{"compound": "monoclinic Ge2SiN4", "space_group": "P21/m, #11", "system": "+3% biaxial strain in the (001) plane, other dimensions held", "method": "HSE06@PBE", "theoretical smallest direct gap [eV]": 4.053}
{"compound": "orthorhombic HgBe3S2Se2", "space_group": "Pmm2, #25", "system": "-1% biaxial strain in the (010) plane", "method": "PET-OMAD-S (machine-learned potential)", "energy relative to the unstrained cell [meV/atom]": 1.707, "mean in-plane stress, positive in tension [GPa]": -1.554}
{"compound": "Ba2ScNbO6", "space_group": "P4/mmm", "system": "-3% biaxial strain in the (001) plane", "method": "PBEsol", "theoretical smallest direct gap [eV]": 0.610}
{"compound": "trigonal ordered HgSe0.5Te0.5", "space_group": "P3m1, #156", "system": "on the lattice of Cd2SeTe", "method": "PBEsol", "mean distance to the nearest neighbour [Å]": 2.686, "mean distance from the Hg site to its 4 nearest neighbours [Å]": 2.727}
{"compound": "orthorhombic bismuth selenobromide", "space_group": "Pnma, #62", "system": "+0.8% uniaxial strain along [100]", "method": "HSE06@PBE", "theoretical band gap [eV]": 2.1, "measured": "unstrained BiSeBr (Pnma): optical gap 1.54 eV (light polarised E perpendicular to c)"}
{"compound": "rhombohedral ZrNbN2", "space_group": "R-3m, #166", "method": "LAK", "density of states within about 0.2 eV of the Fermi level [states/eV per atom]": 0.355, "mean Fermi velocity [10⁵ m/s]": 8.324}
{"compound": "monoclinic Ga3AlP3As", "space_group": "Cm, #8", "system": "+1.5% biaxial strain in the (010) plane", "method": "HSE06@PBE", "theoretical band gap [eV]": 2.0}
{"compound": "rhombohedral IrNi3Si8", "space_group": "R-3m, #166", "system": "-1.2% biaxial strain in the (0001) plane", "method": "PET-MAD-S 1.6 (machine-learned potential)", "energy relative to the unstrained cell [meV/atom]": 3.446, "mean in-plane stress, positive in tension [GPa]": -3.562}
{"compound": "tetragonal SnSi5Ge6", "space_group": "P-4m2, #115", "method": "GLLB-SC", "hole mass (harmonic mean over directions) [m_e]": 0.126}
{"compound": "tetragonal lanthanum niobate", "space_group": "P-4m2, #115", "method": "PBE", "theoretical smallest direct gap [eV]": 2.092, "measured": "LaNbO4 (C2/c): optical gap 4.35 eV (from a fit that allows for excitons, at an unstated temperature, by diffuse reflectance, on a powder)"}
{"compound": "orthorhombic HfWO5", "space_group": "Pmn21, #31", "method": "PBE", "remark": "doubtful: it includes the strain energy of another functional's geometry", "energy of formation [eV per atom]": -2.7}
{"compound": "rhombohedral ordered Sn0.25Si0.75", "space_group": "R3m, #160", "system": "-1.5% uniaxial strain along [0001]", "method": "PBEsol", "energy relative to the unstrained cell [meV/atom]": 2.359, "uniaxial stress, positive in tension [GPa]": -2.155}
{"compound": "monoclinic AuV3O8", "space_group": "P21/m, #11", "method": "PBE+U", "volume [Å³ per atom]": 13}
{"compound": "MoSb2", "space_group": "Pnnm", "system": "+0.8% biaxial strain in the (001) plane", "method": "PET-OMat-S (machine-learned potential)", "volume [Å³ per atom]": 25}
{"compound": "orthorhombic HfW2TiO8", "space_group": "Cmmm, #65", "system": "+1% uniaxial strain along [001]", "method": "r²SCAN+rVV10", "density of states within about 0.4 eV of the Fermi level [states/eV per atom]": 0.380}
{"compound": "monoclinic ordered Zr0.25Ti0.75O2", "space_group": "P2/m, #10", "method": "PBE", "remark": "doubtful", "mean electron mass [electron masses]": 0.88}
{"compound": "Al4B4N4As3P", "space_group": "P-6m2", "system": "+4.5% biaxial strain in the (0001) plane", "method": "PBE+D3(BJ)", "remark": "doubtful", "lowest optical phonon at the zone centre (negative if imaginary) [cm⁻¹]": 43.89}
{"compound": "tetragonal manganese dioxide", "space_group": "P42nm, #102", "system": "at 8 GPa", "method": "r²SCAN+rVV10", "mean electron mass [electron masses]": 1.18}
{"compound": "tetragonal Al6P5As", "space_group": "P-4m2, #115", "system": "at 3 GPa", "method": "PBEsol", "remark": "without LO-TO splitting", "top optical phonon [cm⁻¹]": 488}
{"compound": "Al3PAs2", "space_group": "I-4m2", "method": "RPBE", "remark": "without LO-TO splitting", "top optical phonon [cm⁻¹]": 411}
{"compound": "rhodochrosite (manganese carbonate)", "method": "LDA+U", "mean electron mass [electron masses]": 1.26}
{"compound": "InSbTe3", "space_group": "R3m", "method": "PBE+D3(BJ)", "remark": "doubtful", "density of states within about 0.2 eV of the Fermi level [states/eV per atom]": 0.170}
{"compound": "rhombohedral AgCu2Al2", "space_group": "R3m, #160", "method": "EAM (force field)", "elastic constant C44 [GPa]": 31.17, "Poisson's ratio (Hill average)": 0.361, "longitudinal speed of sound in a polycrystal [km/s]": 4.995, "transverse speed of sound in a polycrystal [km/s]": 2.333, "elastic Debye temperature [K]": 317.0}
{"compound": "Hf4PtCd", "space_group": "C2/m", "method": "WC", "density of states within about 0.2 eV of the Fermi level [states/eV per atom]": 0.619}